Computed values

Calculations on Au2ScGaO4 (space group P-3m1) with SevenNet-0 (machine-learned potential) yield a shear modulus (Hill average) of 37.07 GPa, a Young's modulus (Hill average) of 102.5 GPa, an elastic constant C11 of 186.6 GPa, an elastic constant C12 of 94.96 GPa, an elastic constant C13 of 108.1 GPa and an elastic constant C33 of 371.3 GPa.
With PET-OMat-S (machine-learned potential), we obtain for GaAl2P2As (space group Imm2) a shear modulus (Hill average) of 44.56 GPa, a Young's modulus (Hill average) of 111.4 GPa, a Poisson's ratio (Hill average) of 0.250, a Vickers hardness (empirical estimate) of 6.729 GPa, a longitudinal speed of sound in a polycrystal of 6.350 km/s and a transverse speed of sound in a polycrystal of 3.664 km/s.
Calculations on Co3Sn2Te2 (space group R-3m) with SevenNet-0 (machine-learned potential) yield a shear modulus (Hill average) of 38.88 GPa, a Young's modulus (Hill average) of 105.0 GPa, an elastic constant C11 of 167.6 GPa, an elastic constant C12 of 94.37 GPa, an elastic constant C13 of 96.44 GPa and an elastic constant C33 of 142.7 GPa.
With PET-OMAD-S (machine-learned potential), we obtain for TiTa2MoAl8 (space group Imm2) a shear modulus (Hill average) of 65.02 GPa and a Young's modulus (Hill average) of 166.8 GPa.
With SevenNet-0 (machine-learned potential), we obtain for SrZnSi2O6 (space group C2/c) a shear modulus (Hill average) of 50.80 GPa, a Young's modulus (Hill average) of 129.8 GPa, a Poisson's ratio (Hill average) of 0.278, a longitudinal speed of sound in a polycrystal of 6.285 km/s, a transverse speed of sound in a polycrystal of 3.487 km/s and an elastic Debye temperature of 503.3 K.
With r2SCAN, we obtain for B1 BaSe a shear modulus (Hill average) of 23.11 GPa, a Young's modulus (Hill average) of 57.78 GPa, an elastic constant C11 of 88.53 GPa, an elastic constant C12 of 13.49 GPa and an elastic constant C44 of 16.53 GPa.
Calculations on MgPbAl4O8 (space group F-43m) (cell parameters taken from MgCdAl4O8) with MACE-MPA-0 (machine-learned potential) yield a shear modulus (Hill average) of 45.38 GPa, a Young's modulus (Hill average) of 127.0 GPa, an elastic constant C11 of 264.1 GPa, an elastic constant C12 of 181.9 GPa, an elastic constant C44 of 48.48 GPa and a Poisson's ratio (Hill average) of 0.399.
With PBE, we obtain for YLuF6 (space group P2/m) a shear modulus (Hill average) of 39.07 GPa, a Young's modulus (Hill average) of 101.6 GPa, a Poisson's ratio (Hill average) of 0.300, a longitudinal speed of sound in a polycrystal of 5.063 km/s and a transverse speed of sound in a polycrystal of 2.707 km/s.
With PBE, we obtain for GeSi3O8 (space group P2/m) (cell parameters taken from ZrSi3O8) a shear modulus (Hill average) of 134.9 GPa, a Young's modulus (Hill average) of 311.1 GPa, a Poisson's ratio (Hill average) of 0.153, a longitudinal speed of sound in a polycrystal of 8.782 km/s and a transverse speed of sound in a polycrystal of 5.621 km/s.
With Stillinger-Weber (force field), we obtain for zinc-blende ZnS (space group F-43m) a shear modulus (Hill average) of 21.82 GPa, a Young's modulus (Hill average) of 59.93 GPa, an elastic constant C11 of 104.4 GPa, an elastic constant C12 of 66.09 GPa and an elastic constant C44 of 23.78 GPa. In experiments on ZnS (F-43m), the shear modulus is 31.5 GPa (cubic), the Young's modulus is 74.5 GPa (Cleartran), the C11 is 102 GPa (sphalerite, single crystal, 298 K), the C12 is 65.3 GPa (cubic, 293 K) and the C44 is 46.2 GPa (cubic ZnS structure).
With PET-MAD-S 1.6 (machine-learned potential), we obtain for InBP2 (space group P3m1) a shear modulus (Hill average) of 48.34 GPa, a Young's modulus (Hill average) of 122.9 GPa, an elastic constant C11 of 135.6 GPa, an elastic constant C12 of 47.93 GPa, an elastic constant C13 of 54.13 GPa and an elastic constant C33 of 254.2 GPa.
With PBE, we obtain for Al2AsSb (space group P3m1) a shear modulus (Hill average) of 32.32 GPa, a Young's modulus (Hill average) of 81.32 GPa, an elastic constant C11 of 102.6 GPa, an elastic constant C12 of 36.30 GPa and an elastic constant C13 of 26.45 GPa.
With MACE-MPA-0+D3(BJ) (machine-learned potential), we obtain for LiCaHSnO4 (space group P2_1) a shear modulus (Hill average) of 38.38 GPa and a Young's modulus (Hill average) of 97.97 GPa.
With r2SCAN, we obtain for NbN (space group I4_1md) a shear modulus (Hill average) of 245.2 GPa, a Young's modulus (Hill average) of 590.2 GPa, an elastic constant C11 of 726.6 GPa, an elastic constant C12 of 151.6 GPa and an elastic constant C13 of 146.5 GPa. As measured, NbN (hexagonal epsilon-NbN, P63/mmc) has a shear modulus of 200.5 GPa (ceramic, 300 K, ultrasonic interferometry). As measured, NbN (hexagonal) has a Young's modulus of 480 GPa.
Calculations on Bi4AsO4I (space group C2/m) with SevenNet-0 (machine-learned potential) yield a shear modulus (Hill average) of 25.35 GPa, a Young's modulus (Hill average) of 63.01 GPa, a Poisson's ratio (Hill average) of 0.243, a longitudinal speed of sound in a polycrystal of 2.896 km/s, a transverse speed of sound in a polycrystal of 1.688 km/s and an elastic Debye temperature of 203.5 K.
With PET-OMat-S (machine-learned potential), we obtain for Ti2RuCu (space group P21/m) a shear modulus (Hill average) of 52.26 GPa and a Young's modulus (Hill average) of 138.6 GPa.
Calculations on HgMgS2 (space group P3m1) with PET-OMat-S (machine-learned potential) yield a shear modulus (Hill average) of 18.15 GPa, a Young's modulus (Hill average) of 48.86 GPa, an elastic constant C11 of 78.43 GPa, an elastic constant C12 of 45.08 GPa, an elastic constant C13 of 35.69 GPa and an elastic constant C33 of 85.94 GPa.
Calculations on Ag2InGaO4 (space group P-6m2) with PBE yield a shear modulus (Hill average) of 34.35 GPa, a Young's modulus (Hill average) of 93.99 GPa, an elastic constant C11 of 167.1 GPa, an elastic constant C12 of 76.92 GPa and an elastic constant C13 of 72.90 GPa.
Calculations on CdHgS2 (space group P3m1) with PBE yield a shear modulus (Hill average) of 16.35 GPa, a Young's modulus (Hill average) of 44.37 GPa, an elastic constant C11 of 75.52 GPa, an elastic constant C12 of 43.94 GPa and an elastic constant C13 of 35.51 GPa.
Calculations on VNbCP (space group P-6m2) with PET-MAD-S 1.6 (machine-learned potential) yield a shear modulus (Hill average) of 142.8 GPa, a Young's modulus (Hill average) of 352.7 GPa, an elastic constant C11 of 363.9 GPa, an elastic constant C12 of 138.2 GPa, an elastic constant C13 of 144.0 GPa and an elastic constant C33 of 425.2 GPa.
With PBEsol, we obtain for BSbO4 (space group I-4) a shear modulus (Hill average) of 20.63 GPa, a Young's modulus (Hill average) of 51.70 GPa, an elastic constant C11 of 78.45 GPa, an elastic constant C12 of -2.05 GPa and an elastic constant C13 of 28.24 GPa.
Calculations on WZ InP with GFN1-xTB (tight binding) yield a shear modulus (Hill average) of 25.05 GPa, a Young's modulus (Hill average) of 66.90 GPa, an elastic constant C11 of 102.3 GPa, an elastic constant C12 of 53.14 GPa, an elastic constant C13 of 43.19 GPa and an elastic constant C33 of 126.7 GPa. When InP (F-43m) is measured, the shear modulus is 34.3 GPa (isotropic average of measured elastic constants) and the Young's modulus is 89 GPa.
With SevenNet-0 (machine-learned potential), we obtain for TiTaNbCo9 (space group Amm2) a shear modulus (Hill average) of 58.79 GPa, a Young's modulus (Hill average) of 160.8 GPa, a Poisson's ratio (Hill average) of 0.368, a longitudinal speed of sound in a polycrystal of 5.338 km/s, a transverse speed of sound in a polycrystal of 2.439 km/s and an elastic Debye temperature of 358.2 K.
Calculations on NbRh3 (space group Pm-3m) with CHGNet 0.3.0 (machine-learned potential) yield a shear modulus (Hill average) of 49.66 GPa, a Young's modulus (Hill average) of 139.3 GPa, an elastic constant C11 of 278.1 GPa, an elastic constant C12 of 216.8 GPa, an elastic constant C44 of 68.65 GPa and a Poisson's ratio (Hill average) of 0.402.
With PET-OMAD-S (machine-learned potential), we obtain for HfIn3N4 (space group Pm-3m) (cell parameters taken from HfTi3N4) a shear modulus (Hill average) of 141.4 GPa, a Young's modulus (Hill average) of 388.0 GPa, an elastic constant C11 of 913.1 GPa, an elastic constant C12 of 300.5 GPa and an elastic constant C44 of 79.31 GPa.
Calculations on Ti3NbN4 (space group Pm-3m) with SevenNet-l3i5 (machine-learned potential) yield a shear modulus (Hill average) of 122.3 GPa, a Young's modulus (Hill average) of 323.1 GPa, an elastic constant C11 of 533.0 GPa, an elastic constant C12 of 184.4 GPa, an elastic constant C44 of 96.19 GPa and a Poisson's ratio (Hill average) of 0.321.
With PBE, we obtain for CdS (space group F-43m) (cell parameters taken from CdSe) a shear modulus (Hill average) of 18.08 GPa, a Young's modulus (Hill average) of 44.48 GPa, an elastic constant C11 of 43.60 GPa, an elastic constant C12 of 19.35 GPa and an elastic constant C44 of 23.64 GPa. Measurements on unstrained CdS (hexagonal, P63mc) find a shear modulus of 15 GPa (polycrystal, 293 K) and a Young's modulus of 42 GPa (polycrystal, 293 K).
With PET-OMat-S (machine-learned potential), we obtain for Sn2GeSi3N8 (space group Pm) a shear modulus (Hill average) of 60.99 GPa, a Young's modulus (Hill average) of 157.9 GPa, a Poisson's ratio (Hill average) of 0.295, a Vickers hardness (empirical estimate) of 9.209 GPa, a longitudinal speed of sound in a polycrystal of 6.681 km/s and a transverse speed of sound in a polycrystal of 3.605 km/s.
With MACE-MPA-0 (machine-learned potential), we obtain for Nb6CN2 (space group P-31c) a shear modulus (Hill average) of 92.44 GPa, a Young's modulus (Hill average) of 247.1 GPa, a highest zone-centre vibration of the computed cell of 571.8 cm⁻¹ and an energy relative to the P312 order of 0.127 meV/atom.
With PET-OMat-S (machine-learned potential), we obtain for ZrTi2N3 (space group C2/c) a shear modulus (Hill average) of 131.1 GPa, a Young's modulus (Hill average) of 333.9 GPa, a highest zone-centre vibration of the computed cell of 614.8 cm⁻¹, an energy relative to the Immm order of 1.621 meV/atom, a Poisson's ratio (Hill average) of 0.273 and a longitudinal speed of sound in a polycrystal of 8.359 km/s.
With PET-OMAD-S (machine-learned potential), we obtain for TaWMo2 (space group P2/m) a shear modulus (Hill average) of 89.03 GPa, a Young's modulus (Hill average) of 238.7 GPa, a Poisson's ratio (Hill average) of 0.341, a longitudinal speed of sound in a polycrystal of 5.038 km/s, a transverse speed of sound in a polycrystal of 2.477 km/s and an elastic Debye temperature of 329.1 K.
With PBE, we obtain for Hg3S2Te (space group I-4m2) (cell parameters taken from Cd3S2Te) a shear modulus (Hill average) of 10.55 GPa, a Young's modulus (Hill average) of 29.57 GPa, an elastic constant C11 of 75.12 GPa, an elastic constant C12 of 31.83 GPa, an elastic constant C13 of 44.80 GPa and an elastic constant C33 of 57.58 GPa.